formula & space group & system & method & remark & result & experiment \\
\hline
monoclinic Ag2B2S2TeSe & C2 & - & MACE-MPA-0 (machine-learned potential) & doubtful: it relaxed to a cell whose proportions differ from the given one's by over 8% & lowest optical phonon at the zone centre (negative if imaginary) 35.75 cm⁻¹ & - \\
GeSi7C2 & R3m & - & vdW-DF3-opt2 & - & density of states within about 0.2 eV of the Fermi level 0.085 states/eV per atom & - \\
La2Ni3 & Cmce & -1% uniaxial strain along [001] & DFT (LDA) & - & density of states within about 0.2 eV of the Fermi level 0.825 states/eV per atom; energy relative to the unstrained cell 0.272 meV/atom; uniaxial stress, positive in tension -0.463 GPa & - \\
monoclinic RuAg2O2F4 & C2/m & -3% (010) biaxial strain & PET-OMat-S (machine-learned potential) & doubtful: it relaxed to a cell whose proportions differ from the given one's by over 8% & volume 18.0 Å³ per atom & - \\
triclinic Cr2VNb2N5 & P-1 & C2/m atomic arrangement & MACE-MPA-0 (machine-learned potential) & - & volume 9.6 Å³ per atom & - \\
Zr4VCrN6 & C2/m & - & DFT-PBEsol & - & volume 10.9 Å³ per atom & - \\
orthorhombic Mn2ZrCSi & Cmcm & FM spin arrangement & DFT (r2SCAN) & - & volume 12.7 Å³ per atom & - \\
cubic Ni7Cd & Fm-3m & using the Ni7Zn cell parameters & DFT (r2SCAN) & - & density of states within about 0.2 eV of the Fermi level 0.977 states/eV per atom; spin polarisation near the Fermi level -70.38 %; largest spin moment on one atom 0.736 μB & - \\
monoclinic BeCuGaSe3 & Cc & -0.5% (001) biaxial strain & DFT-PBEsol & doubtful & hole mass (harmonic mean over directions) 0.319 m_e & - \\
orthorhombic TaV2C & Cmcm & - & DFT-PBEsol & - & calculated band gap 0.00 eV & - \\
β-acetonitrile (C2H3N) & Cmc21 & at 4 GPa & HSE06+D3 & - & volume 8.1 Å³ per atom & C2H3N (Cmc21) at ambient pressure: volume = 10.74 Å³/atom (206 K, diffraction) \\
NbCo3Si2 & P4/mmm & on the lattice of NbCo3Al2 & DFT-PBEsol & - & net moment 0.16 μB per atom & - \\
tetragonal LaAu4In2 & I4/mmm & - & hybrid DFT (HSE06) & - & calculated band gap 0.00 eV & - \\
tetragonal carbon dioxide (CO2) & P42/mnm & - & HSE06+D3 & without LO-TO splitting & top optical phonon 2431 cm⁻¹ & CO2 (alpha-CO2 (cubic), Pa-3): highest zone-centre phonon = 2344 cm⁻¹ (film, 65 K, infrared transmission spectroscopy) \\
Pb4MgSe2Te3 & I4mm & - & DFT (r2SCAN) & - & volume 31.3 Å³ per atom & - \\
L12 TiPd3 & - & +1.2% (111) biaxial strain & DFT (r2SCAN) & - & energy relative to the unstrained cell 4.998 meV/atom; mean in-plane stress, positive in tension 4.405 GPa & - \\